Experiment gives TbMnO3 (Pnma) an ordered moment of 3.95 μB (for Mn, the largest moment in an elliptical cycloid, at 12 K, by neutron diffraction, on a powder). At the revTPSS level, o-terbium manganite (remark: 4f moments left out) shows a spin moment of Mn of 3.06 μB. At the HSE06+D3 level, manganese metasilicate clinopyroxene (remark: D3 may have made this false) shows a spin moment of Mn of 4.20 μB. Measurements on MnS (Fm-3m) find an ordered moment of 5 μB (α, for Mn, 4.2 K). According to PBEsol with its own U and V, alabandite (manganese monosulfide) (using the r²SCAN-relaxed structure) has a spin moment of Mn of 4.45 μB. Experiment gives MnI2 (P-3m1) an ordered moment of 4.6 μB (hexagonal, for Mn, neutron diffraction). At the r2SCAN+rVV10 level, CdI2-type manganese diiodide shows a spin moment of Mn of 4.54 μB. Experimentally, MnSO4 (Cmcm) has an ordered moment of 4.8 μB (for Mn, 4.2 K, neutron powder diffraction). According to r2SCAN+rVV10, MnSO4 (manganese sulphate) [Cmcm, orthorhombic] has a spin moment of Mn of 4.19 μB. Measurements on LuMnO3 (P63cm) find an ordered moment of 3.7 μB (hexagonal YMnO3 type, for Mn, neutron diffraction). According to DFT (PBEsol), LuMnO3 [P63cm] has a spin moment of Mn of 2.99 μB. In the lab, MnTiO3 (R-3) shows an ordered moment of 4.55 μB (trigonal, for Mn, 4.2 K). According to optB88-vdW, pyrophanite (manganese(II) titanate) [R-3, rhombohedral] has a spin moment of Mn of 3.89 μB. In experiments on MnTe2 (Pa-3), the ordered moment is 4.28 μB (for Mn, 4 K, neutron diffraction). At the BLYP level, pyrite-type manganese ditelluride [Pa-3, cubic] shows a spin moment of Mn of 4.16 μB. At the revTPSS level, CdCl2-type manganese dichloride shows a spin moment of Mn of 4.38 μB. According to B3LYP, Heusler GaMnRu2 has a spin moment of Mn of 3.49 μB. In experiments on MnCO3 (R-3c), the ordered moment is 5 μB (calcite, for Mn). According to revPBE+D3, rhodochrosite (manganese(II) carbonate) (remark: D3 may have made this false) has a spin moment of Mn of 4.20 μB. In the lab, Mn2CaO4 (Pbcm) shows an ordered moment of 3.6 μB (orthorhombic, for Mn, 4.2 K). According to SCAN, marokite (Mn2CaO4) has a spin moment of Mn of 3.15 μB. At the vdW-DF-cx level, MnPb2O4 [P-42_1c, tetragonal] shows a spin moment of Mn of 2.32 μB. As measured, BaMnO3 (P63/mmc) has an ordered moment of 1.31 μB (for Mn, 1.7 K, neutron powder diffraction). At the rev-vdW-DF2 level, BaMnO3 (barium manganite) [P6_3mc, hexagonal] shows a spin moment of Mn of 2.16 μB. At the optB86b-vdW level, Ta2Mn3O8 [I4_1/a, tetragonal] shows a spin moment of Mn of 4.07 μB. According to vdW-DF2, sursassite (Mn2Al3Si3O14H3) has a spin moment of Mn of 4.22 μB. In the lab, Mo3Mn2O8 (P63mc) shows an ordered moment of 4.2 μB (for Mn, 2 K, neutron powder diffraction). According to revPBE, iseite (Mo3Mn2O8) has a spin moment of Mn of 4.02 μB and a spin moment of Mo of 0.01 μB. When SnMnPd2 (Fm-3m) is measured, the ordered moment is 4.2 μB (for Mn). At the HSE06+D3 level, full-Heusler SnMnPd2 shows a spin moment of Mn of 4.35 μB. According to revPBE+D3, α-manganese molybdate (remark: D3 may have made this false) has a spin moment of Mn of 3.94 μB. In the lab, Mn2Sb (P4/nmm) shows an ordered moment of 3.87 μB (Cu2Sb type, for Mn, M(II) site). According to r2SCAN meta-GGA, tetragonal Mn2Sb [P4/nmm] has a spin moment of Mn of 4.26 μB. When MnCr2S4 (Fd-3m) is measured, the ordered moment is 4.7 μB (for Mn, at 4.2 K, by neutron diffraction) and the ordered moment is 3 μB (powder, for Cr, 4.2 K, neutron diffraction). At the r2SCAN+rVV10 level, spinel manganese thiochromite shows a spin moment of Mn of 4.11 μB and a spin moment of Cr of 2.77 μB. When MnPSe3 (R-3) is measured, the ordered moment is 4.666 μB (layered rhombohedral, powder, for Mn, 15 K, neutron magnetic PDF). According to SCAN, MnPSe3 (manganese phosphorus triselenide) [R-3, rhombohedral] has a spin moment of Mn of 4.39 μB. At the r2SCAN+D4 level, ZnMn2As2 [P-3m1, trigonal] shows a spin moment of Mn of 3.96 μB. In the lab, TlMnCl3 (phase not stated) shows an ordered moment of 4.7 μB (for Mn, 4.2 K, neutron diffraction). According to HSEsol, cubic thallium manganese chloride has a spin moment of Mn of 4.41 μB.